| Compound | Symmetry | System | Theory | Electron affinity χ [eV] | lab value |
|---|---|---|---|---|---|
| AlGa2N3 | P3m1, trigonal | (11-20) slab, 4.8 Å film | RPBE | 3.9 | - |
| ilmenite-type NbLiO3 | - | (10-11) slab, 8.7 Å film | DFT-PBE | 3.7 | NbLiO3 (R3c): electron affinity = 1.5 eV |
| AuSbTe2 | R3m, rhombohedral | (11-20) slab, 4.2 Å film | DFT-PBE | 3.5 | - |
| Ga2CO | P3m1, trigonal | (11-20) slab, 5.0 Å film | DFT (r2SCAN) | 5.1 | - |
| Sc4YN5 | I4/mmm, tetragonal | (110) slab, 4.6 Å film | DFT-PBEsol | 2.8 | - |
| wurtzite HgTe | - | (11-20) slab, 11.5 Å film | r2SCAN+rVV10 | 4.3 | HgTe (F-43m): electron affinity = 5.5 eV |
| ε-InSe | - | free-standing 2D crystal, 3 layers | DFT (LDA) | 4.8 | InSe (layered, R3m): electron affinity = 4.45 eV (few layers) |
| Al2NP | P3m1, trigonal | (11-20) slab, 6.9 Å film | DFT-PBEsol | 3.8 | - |